Calculated properties

* monoclinic GaScSi2O7 (C2): r²SCAN average distance from Sc to its 6 nearest neighbors 2.143 Å, average distance from Ga to its 6 nearest neighbors 2.004 Å
* PdF3 (P321), (10-10) surface, 6.3 Å film: r²SCAN+SOC CBM depth below vacuum 8.0 eV
* monoclinic SnNiCu2O4 (P2/m), Cd_Cu center (site 1 of 2), 1 in 8: PBEsol+DMFT largest long-lived d-shell local moment in the paramagnetic state 1.891 Bohr magnetons, instantaneous d-shell moment (maximum over sites) 1.924 Bohr magnetons
* (11-20)-oriented rhombohedral Hf2Te3 surface (R-3), 10.3 Å film: GGA-PBEsol vacuum work function 4.6 eV
* Li2In2STe3 (C2), neutral In vacancy, 32-atom cell: GGA-PBEsol net spin magnetic moment per cell 1 Bohr magnetons, max. atomic spin moment ms 0.253 Bohr magnetons
* Mg4ScSe5 (I4/mmm), (100) surface, 5.8 Å film: HSE vacuum work function 3.3 eV
* (10-11)-oriented trigonal SrBa2Sb2 surface (P-3m1), 12.3 Å film: r²SCAN+rVV10 CBM depth below vacuum 1.7 eV
* YInO3 (P63cm): HSE calculated largest spacing between adjacent energy levels near the Fermi level 3.581 eV, calculated electronic gap between occupied and empty levels 3.581 eV [observed: band gap 3.8 eV (powder, diffuse reflectance edge)]
* trigonal GaHgTeI (P3m1), nanosheet, 2 layers: HSE06+D3 (remark: doubtful) IP 5.3 eV
* hexagonal HgRb6S4 (P63mc), Br_S center (8-fold site), 1 in 16: r²SCAN a-axis length 10.51 Å, lattice parameter c 8.020 Å, average distance from the dopant site to its nearest neighbor 3.332 Å, relative change in mean atomic volume 2.096 %
* trigonal Cu3NiSr2Si2 (P3m1): GGA-PBEsol DOS near EF (about ±0.2 eV) 0.402 states/eV per atom, VRH shear modulus G 36.11 GPa, E_Hill 93.09 GPa, elastic constant C11 182.2 GPa, elastic constant C12 63.91 GPa, elastic constant C13 23.38 GPa
* MgV2O5 (Cmcm): Hartree-Fock calculated band gap 14.3 eV
* Pt2Te2Se5S3 (P1): r²SCAN+D3(BJ) K0 31 GPa
* tetragonal Cu6Ag2RhNi3 (I4mm): HSE DOS near EF (about ±0.4 eV) 0.268 states/eV per atom, degree of spin polarisation around EF -12.25 %, max. atomic spin moment ms 0.959 Bohr magnetons
* MnNi2S6 (C2/m), sheet, 2 layers: r²SCAN+rVV10 CBM depth below vacuum 5.6 eV
* tetragonal ordered ZnS0.5Se0.5 (I-42d): Stillinger-Weber (force field) elastic constant C44 39.17 GPa, ν_VRH 0.317, vL (polycrystal) 5.300 km s⁻¹, isotropic aggregate VS 2.746 km s⁻¹, θD from the mean sound velocity 329.2 K